Calculated properties

We ran r2SCAN+U on the magnesium manganese fluoride MgMnF5 (space group P-1) and found that its elastic constant (C24) is -9.2 GPa, its elastic constant (C25) is -2.5 GPa, its elastic constant (C26) is 9.5 GPa, its elastic constant (C34) is 4.4 GPa, its elastic constant (C35) is -10.9 GPa and its elastic constant (C36) is -1.0 GPa.
We ran r2SCAN on Co3GeSi2 (space group P6/mmm) and found that its unscreened plasma energy of free electrons is 5.26 eV, its least unscreened plasma energy over polarisations is 2.38 eV, its lowest plasmon is 21.05 eV, its plasmonic quality −ε1/ε2 at 633 nm is 0.14, its sunlight absorbed by an opaque piece is 43 % and its daylight through a 10 nm film is 35 %.
When Zr4TiBi (space group C2/c) is calculated with r2SCAN, the nearest neighbours (Zr–Ti) is 2.84 Å and the nearest neighbours (Zr–Bi) is 3.04 Å.
Experiment gives C3H7O2N (P-1) a volume of 9.91 Å³/atom (diffraction). We ran r2SCAN+rVV10 on C3H7O2N (space group P-1) and found that its volume is 8.7 Å³ per atom.
When C2H5LiO2 (space group Pbca) is calculated with r2SCAN+rVV10, the electron mass (along b) is 1.2 m_e and the electron mass (along a) is 4.5 m_e.
We ran r2SCAN on Pd5Ag2Zn (space group I4/mmm) and found that its field gradient Vzz (Ag) is 3.32 ×10²¹ V/m², its field gradient's asymmetry (Ag) is 0.03, its field gradient Vzz (Zn) is -1.41 ×10²¹ V/m², its field gradient's asymmetry (Zn) is 0.00, its quadrupole coupling size (Zn) is 4.15 MHz and its highest NQR line (Zn) is 1.24 MHz.
We ran r2SCAN on the strontium lanthanum silicide SrLa2Si2 (space group P4/mbm) and found that its states at the Fermi level per eV per atom of its element (Sr 4d) is 0.25, its states at the Fermi level per eV per atom of its element (La 5d) is 0.57, its states at the Fermi level per eV per atom of its element (La 4f) is 0.042 and its states at the Fermi level per eV per atom of its element (Si 3p) is 0.10.
When the yttrium nickel antimonide Y2NiSb4 (space group P-4m2) is calculated with r2SCAN+rVV10, the mean Bader charge (Y) is 1.68 e, the mean Bader charge (Ni) is -0.58 e and the mean Bader charge (Sb) is -0.70 e.